At the DFT (PBEsol) level, ordered Sn₀.₂₅Ge₀.₂₅Si₀.₅Se₂ (space group Imm2) shows a mass density of 5.237 g cm⁻³, a mean nearest-neighbor separation of 2.446 angstrom, an a-axis lattice constant of 8.644 angstrom, a b-axis length of 8.650 angstrom, a length of lattice vector c of 7.458 angstrom and an average distance from the Se site to its 3 nearest neighbors of 2.555 angstrom.

At the DFT (PBEsol) level, Al1 Ga1 In1 P3 (space group P3m1) (50% unlike-species pairs, P3m1 ordering) shows a mass density of 3.852 g cm⁻³, a mean nearest-neighbor separation of 2.389 angstrom, an a-axis lattice constant of 7.916 angstrom and a length of lattice vector c of 9.673 angstrom.

According to DFT (PBEsol), shandite-type Ni3Sn2S2 (space group R-3m) has a mass density of 7.172 g cm⁻³, a mean nearest-neighbor separation of 2.315 angstrom, an a-axis lattice constant of 5.420 angstrom, a length of lattice vector c of 13.04 angstrom and a mean first-shell distance ⟨R⟩ for the Sn site of 2.717 angstrom. Experiment gives it a density of 6.97 g/cm³ (rhombohedral, calculated from X-ray cell) and a = 5.464, c = 13.196 Å (diffraction).

According to DFT (PBE), ordered In₀.₅Ga₀.₅N (space group R3̄m) has a mass density of 7.744 g cm⁻³, a mean nearest-neighbor separation of 2.217 angstrom, an a-axis lattice constant of 3.178 angstrom, a length of lattice vector c of 15.64 angstrom and an average distance from the Ga site to its 6 nearest neighbors of 2.182 angstrom.

At the rev-vdW-DF2 level, 3R-tungsten(IV) selenide shows a mass density of 9.158 g cm⁻³, a mean nearest-neighbor separation of 2.546 angstrom, an a-axis lattice constant of 3.306 angstrom, a length of lattice vector c of 19.64 angstrom and an average distance from the Se site to its 3 nearest neighbors of 2.546 angstrom. As measured, WSe2 (P63/mmc) has a density of 9.2 g/cm³.

At the DFT (PBEsol) level, ordered Hg₀.₂₅Mg₀.₇₅S₀.₅Se₀.₅ (space group P3m1) shows a mass density of 4.110 g cm⁻³, a mean nearest-neighbor separation of 2.509 angstrom, an a-axis lattice constant of 4.153 angstrom, a length of lattice vector c of 13.41 angstrom and an average distance from the Mg site to its 4 nearest neighbors of 2.530 angstrom.

According to DFT (LDA), Fe2 Ga10 Hf1 Sr1 (space group Pmmm) has a mass density of 7.895 g cm⁻³, a mean nearest-neighbor separation of 2.526 angstrom, an a-axis lattice constant of 4.095 angstrom, a b-axis length of 6.729 angstrom, a length of lattice vector c of 8.204 angstrom and an average distance from the Fe site to its 8 nearest neighbors of 2.411 angstrom.

At the DFT (PBE) level, pyrite-type palladium disulfide (space group Pa3̄) shows a mass density of 5.369 g cm⁻³, a mean nearest-neighbor separation of 2.206 angstrom, an a-axis lattice constant of 5.953 angstrom and an average distance from the S site to its 4 nearest neighbors of 2.407 angstrom. Experimentally, PdS2 (Pbca) has a density of 4.75 g/cm³.

At the DFT (PBEsol) level, ordered Hf₀.₂₅Zr₀.₅Ti₀.₂₅O₂ (space group Cmm2) shows a mass density of 6.179 g cm⁻³, a mean nearest-neighbor separation of 2.017 angstrom, an a-axis lattice constant of 6.750 angstrom, a b-axis length of 6.757 angstrom, a length of lattice vector c of 6.326 angstrom and an average distance from the Zr site to its 6 nearest neighbors of 2.093 angstrom.

At the DFT (PBEsol) level, MnPd2As (space group Fm-3m) shows a mass density of 9.627 g cm⁻³, a mean nearest-neighbor separation of 2.678 angstrom, an a-axis lattice constant of 6.184 angstrom and an average distance from the As site to its 8 nearest neighbors of 2.678 angstrom.

At the DFT (PBE) level, RbTe2O6 (space group Fd-3m) shows a mass density of 4.968 g cm⁻³, a mean nearest-neighbor separation of 2.136 angstrom, an a-axis lattice constant of 10.53 angstrom and an average distance from the Rb site to its 6 nearest neighbors of 3.213 angstrom.

At the DFT (PBE) level, Ag1 B4 Na7 O10 (space group P1) shows a mass density of 2.965 g cm⁻³, a mean nearest-neighbor separation of 1.736 angstrom, an a-axis lattice constant of 6.477 angstrom, a b-axis length of 6.615 angstrom, a length of lattice vector c of 6.828 angstrom and an average distance from the Ag site to its 4 nearest neighbors of 2.485 angstrom.